Calculated properties

Within r2SCAN, NbWO5Br in P21 is found to have a calculated band-gap energy of 2.15 eV. Within r2SCAN+rVV10, V2CN in P63/mmc is found to have a magnetic moment of 0.00 μB/atom. type-A epitaxial NiSi₂ on 3 × 10²⁰ cm⁻³ doped Si with 1/3 phosphorus occupancy in plane 0 was studied in PBEsol interface lineup with HSE06 bulk band edges including spin-orbit coupling, where its electron barrier Φe equals 0.411 eV. 60 nm of Ge with 4×10²⁰ cm⁻³ Ga on 1×10¹⁷ cm⁻³ P, after 0.03 s at 800 °C was studied in VASP (r2SCAN) with the Fermi model, where its active dopant concentration at the surface equals 39.8 10¹⁹ cm⁻³. Within HSE06, Sn₃Sc₄O₁₂ in P1̄ is found to have a calculated minimum direct band gap of 4.89 eV. A (112) slab of Fe₂MnCoN₄ in I4̄2m was studied in RPBE (remark: relaxed again to a volume 8% smaller than its try's), where its E_ads(H) from RPBE equals -0.47 eV, its E_ads(O) from RPBE equals 0.78 eV and its hydrogen adsorption energy minus oxygen adsorption energy calculated with the RPBE functional equals -1.25 eV. gamma''-NbNi3 in I4/mmm was studied in r2SCAN, where its average formation energy E_f for a vacancy set equals 1.73 eV. Within r2SCAN, BaBr₂·2H₂O in I4mm is found to have a mean atomic volume of 17.7 Å3/atom. Co₂CaO₄ in P2₁/m was studied in PBEsol, where its magnetic moment equals 0.00 μB/atom. Ga₂ZnO₄ in R3m was studied in r2SCAN, where its ρ_calc equals 6.18 g/cc, its formation energy with respect to competing phases equals 18 meV/atom and its cohesion energy equals 4.64 eV atom⁻¹. Experimentally, Ga2ZnO4 (Fd-3m) has a density of 6.1544 g/cm³. Within r2SCAN, Zn₃TeO₆ in R3̄ is found to have a mean atomic volume of 11.2 Å3/atom. In the lab, Zn3TeO6 (C2/c) shows a volume of 11.32 Å³/atom (293 K, diffraction). Within PBE, KPtSb in P63/mmc is found to have a magnetic moment of 0.00 μB/atom. GaMnGe in P4/nmm was studied in r2SCAN, where its ρ_calc equals 6.75 g/cc, its formation energy with respect to competing phases equals 41 meV/atom, its cohesion energy equals 3.43 eV atom⁻¹ and its DOS(EF) equals 0.43 per eV per atom. Within our DFT code (PBEsol), Si: the Si(001) surface with 2 As, 1 P and 1 H added, structure 9909cb is found to have a total energy change from the initial state of -4.19 eV. PbO2 in P-3m1 was studied in r2SCAN+rVV10, where its magnetic moment equals 0.00 μB/atom. Within r2SCAN, Ru₂ThAs₂ in I4/mmm is found to have a mean atomic volume of 18.1 Å3/atom.